{"compound": "trigonal ScGe2SbTe5", "space_group": "P3m1, no. 156", "system": "neutral antimony on the scandium site, 36-atom cell", "method": "r2SCAN0", "computed largest Eg near the Fermi energy [eV]": 1.457, "computed ε(lowest unoccupied) − ε(highest occupied) [eV]": 1.457}
{"compound": "rhombohedral ordered Na0.8Li0.2F", "space_group": "R-3m, no. 166", "method": "HSE06@PBE", "computed largest Eg near the Fermi energy [eV]": 8.663, "computed ε(lowest unoccupied) − ε(highest occupied) [eV]": 8.663}
{"compound": "rhombohedral MgInAlO4", "space_group": "R3m, no. 160", "system": "substitutional silicon impurity at the aluminum site, 1 in 4", "method": "RPBE", "computed largest Eg near the Fermi energy [eV]": 2.561, "computed ε(lowest unoccupied) − ε(highest occupied) [eV]": 0.000}
{"compound": "wurtzite beryllium monoxide", "space_group": "P6_3mc, no. 186", "system": "neutral interstitial fluorine, 36-atom cell", "method": "LDA", "computed largest Eg near the Fermi energy [eV]": 5.276, "computed ε(lowest unoccupied) − ε(highest occupied) [eV]": 0.952, "experiment": "undoped BeO (P63mc): band gap 10.4 eV"}
{"compound": "WSSe", "space_group": "P3m1", "method": "r2SCAN+D3(BJ)-ATM", "computed largest Eg near the Fermi energy [eV]": 0.784, "computed ε(lowest unoccupied) − ε(highest occupied) [eV]": 0.784, "experiment": "WSSe (P3m1): optical gap 1.84 eV (film, 1 layer, photoluminescence band centre)"}
{"compound": "InN", "space_group": "F-43m", "system": "neutral N vacancy, 32-atom cell", "method": "PBEsol", "computed largest Eg near the Fermi energy [eV]": 0.938, "computed ε(lowest unoccupied) − ε(highest occupied) [eV]": 0.000, "experiment": "undoped InN (zincblende, F-43m): band gap 0.61 eV (direct)"}
{"compound": "monoclinic ordered SnS1.25Se0.75", "space_group": "Pm, no. 6", "method": "r2SCAN0", "computed largest Eg near the Fermi energy [eV]": 2.349, "computed ε(lowest unoccupied) − ε(highest occupied) [eV]": 2.349, "experiment": "SnS1.25Se0.75 (alloy, P-3m1): optical gap 1.71 eV (300 K, piezoreflectance)"}
{"compound": "rhombohedral Ge2SiN4", "space_group": "R3m, no. 160", "system": "neutral germanium monovacancy (6-fold site), 28-atom cell", "method": "HSE06+D3(BJ)-ATM", "computed largest Eg near the Fermi energy [eV]": 0.386, "computed ε(lowest unoccupied) − ε(highest occupied) [eV]": 0.171, "net spin magnetisation per cell [μ_B]": 4, "largest on-site spin moment [μ_B]": 0.555}
{"compound": "sinoite (disilicon dinitride oxide)", "system": "substitutional antimony impurity at the silicon site, 1 in 12", "method": "PBE0@PBE", "remark": "doubtful", "computed largest Eg near the Fermi energy [eV]": 2.330}
{"compound": "orthorhombic ordered Ge0.5Si0.5O2", "space_group": "C222_1, no. 20", "system": "substitutional indium impurity at the germanium site, 1 in 4", "method": "PBE+D3(BJ)", "computed largest Eg near the Fermi energy [eV]": 3.973, "computed ε(lowest unoccupied) − ε(highest occupied) [eV]": 0.000}
{"compound": "LaYAlGaO6", "space_group": "R3", "method": "r2SCAN", "computed largest Eg near the Fermi energy [eV]": 5.310, "computed ε(lowest unoccupied) − ε(highest occupied) [eV]": 5.310}
{"compound": "AlGaMgO4", "space_group": "R3m", "system": "neutral O vacancy (next to 1 Ga and 3 Mg), 28-atom cell", "method": "mBJ", "computed largest Eg near the Fermi energy [eV]": 4.497, "computed ε(lowest unoccupied) − ε(highest occupied) [eV]": 4.497}
{"compound": "tetragonal calcia", "space_group": "I4/mmm, no. 139", "system": "neutral oxygen monovacancy, under +3% of biaxial strain in the (001) plane, 32-atom cell", "method": "PBE", "computed largest Eg near the Fermi energy [eV]": 2.461, "computed ε(lowest unoccupied) − ε(highest occupied) [eV]": 0.664, "experiment": "undoped CaO (Fm-3m): band gap 6.9 eV (direct, from optical data)"}
{"compound": "hexagonal ordered W0.25Mo0.75Se2", "space_group": "P-6m2, no. 187", "system": "neutral selenium monovacancy (site 1 of 4), 36-atom cell", "method": "HSE06@PBE", "computed largest Eg near the Fermi energy [eV]": 1.198, "computed ε(lowest unoccupied) − ε(highest occupied) [eV]": 1.198}
{"compound": "monoclinic Ga6P5As", "space_group": "Cm, no. 8", "method": "HSE03", "computed largest Eg near the Fermi energy [eV]": 1.225, "computed ε(lowest unoccupied) − ε(highest occupied) [eV]": 1.225}
{"compound": "chalcopyrite magnesium silicon nitride", "system": "substitutional gallium impurity at the magnesium site, 1 in 10", "method": "MS2", "computed largest Eg near the Fermi energy [eV]": 3.651, "computed ε(lowest unoccupied) − ε(highest occupied) [eV]": 0.000, "experiment": "undoped MgSiN2 (Pna21): band gap 5.6 eV (X-ray emission and absorption)"}
{"compound": "monoclinic sodium trivanadate", "space_group": "P2_1/m, no. 11", "system": "neutral oxygen monovacancy (site 1 of 8), 48-atom cell", "method": "RPBE", "computed largest Eg near the Fermi energy [eV]": 1.143, "computed ε(lowest unoccupied) − ε(highest occupied) [eV]": 0.000}
{"compound": "tetragonal ordered Ge0.5Si2.5N4", "space_group": "I-4, no. 82", "method": "HSE06", "computed largest Eg near the Fermi energy [eV]": 5.131, "computed ε(lowest unoccupied) − ε(highest occupied) [eV]": 5.131}
{"compound": "orthorhombic ordered Ba0.5Sr0.5HfO3", "space_group": "Cmmm, no. 65", "method": "HSE06@PBE", "computed largest Eg near the Fermi energy [eV]": 5.416, "computed ε(lowest unoccupied) − ε(highest occupied) [eV]": 5.416}
{"compound": "monoclinic Al2InP2As", "space_group": "Cm, no. 8", "method": "r2SCAN", "computed largest Eg near the Fermi energy [eV]": 1.638, "computed ε(lowest unoccupied) − ε(highest occupied) [eV]": 1.638}
{"compound": "gallium monoselenide", "system": "neutral selenium monovacancy in a sheet, 36-atom cell", "method": "HSE06", "computed largest Eg near the Fermi energy [eV]": 1.416, "computed ε(lowest unoccupied) − ε(highest occupied) [eV]": 1.416}
{"compound": "defect chalcopyrite cadmium aluminum sulfide", "system": "substitutional indium impurity at the cadmium site, 1 in 5", "method": "AM05", "computed largest Eg near the Fermi energy [eV]": 2.169, "computed ε(lowest unoccupied) − ε(highest occupied) [eV]": 0.000, "experiment": "undoped CdAl2S4 (tetragonal, I-4): band gap 4.2 eV (approximate)"}
{"compound": "rhombohedral ordered Ge1.5Si1.5N4", "space_group": "R-3m, no. 166", "method": "PBE", "computed largest Eg near the Fermi energy [eV]": 2.675, "computed ε(lowest unoccupied) − ε(highest occupied) [eV]": 2.675}
{"compound": "monoclinic Y2GeSiO7", "space_group": "Cm, no. 8", "method": "PBEsol", "computed largest Eg near the Fermi energy [eV]": 4.458, "computed ε(lowest unoccupied) − ε(highest occupied) [eV]": 4.458}
{"compound": "Ge7Si3", "space_group": "R3m", "method": "PBE0@PBE", "computed largest Eg near the Fermi energy [eV]": 1.584, "computed ε(lowest unoccupied) − ε(highest occupied) [eV]": 1.584}
{"compound": "orthorhombic ordered W0.5Mo0.5Se2", "space_group": "Pmmn, no. 59", "method": "vdW-DF2", "computed largest Eg near the Fermi energy [eV]": 0.936, "computed ε(lowest unoccupied) − ε(highest occupied) [eV]": 0.936, "experiment": "W0.5Mo0.5Se2 (monolayer, P63/mmc): optical gap 1.57 eV (monolayer, 300 K, photoluminescence)"}
{"compound": "tetragonal bismuth oxyselenide", "space_group": "I4/mmm, no. 139", "system": "neutral selenium self-interstitial, 25-atom cell", "method": "PBEsol", "computed largest Eg near the Fermi energy [eV]": 0.689, "computed ε(lowest unoccupied) − ε(highest occupied) [eV]": 0.689}
{"compound": "monoclinic CaFe2Si4O12", "space_group": "C2, no. 5", "system": "substitutional nitrogen impurity at the oxygen site (site 5 of 6), 1 in 24", "method": "HSE06", "remark": "not the ground state", "computed largest Eg near the Fermi energy [eV]": 2.181, "computed ε(lowest unoccupied) − ε(highest occupied) [eV]": 2.181, "net spin magnetisation per cell [μ_B]": 19, "largest on-site spin moment [μ_B]": 4.081}
{"compound": "triclinic ordered AlP0.75Sb0.25", "space_group": "P1, no. 1", "system": "substitutional gallium impurity at the aluminum site (site 1 of 4), 1 in 16", "method": "HSE06@PBE", "computed largest Eg near the Fermi energy [eV]": 1.315, "computed ε(lowest unoccupied) − ε(highest occupied) [eV]": 1.315}
{"compound": "phenacite-type trigermanium tetranitride", "method": "PBE+D3", "computed largest Eg near the Fermi energy [eV]": 1.864, "computed ε(lowest unoccupied) − ε(highest occupied) [eV]": 1.864}
{"compound": "tungstenite (tungsten(IV) sulfide)", "space_group": "P6_3/mmc, no. 194", "method": "PBE0", "computed largest Eg near the Fermi energy [eV]": 2.348, "computed ε(lowest unoccupied) − ε(highest occupied) [eV]": 2.348, "experiment": "band gap 1.4 eV (indirect, bulk)"}
{"compound": "orthorhombic ordered In0.5Al0.5N", "space_group": "Pmc2_1, no. 26", "method": "HSE06@PBE", "computed largest Eg near the Fermi energy [eV]": 2.313, "computed ε(lowest unoccupied) − ε(highest occupied) [eV]": 2.313, "experiment": "In0.5Al0.5N (alloy, wurtzite, P63mc): optical gap 2.56 eV (film, sputtered on sapphire, degenerate n-type 10^20-10^21 cm-3, Burstein-Moss shifted)"}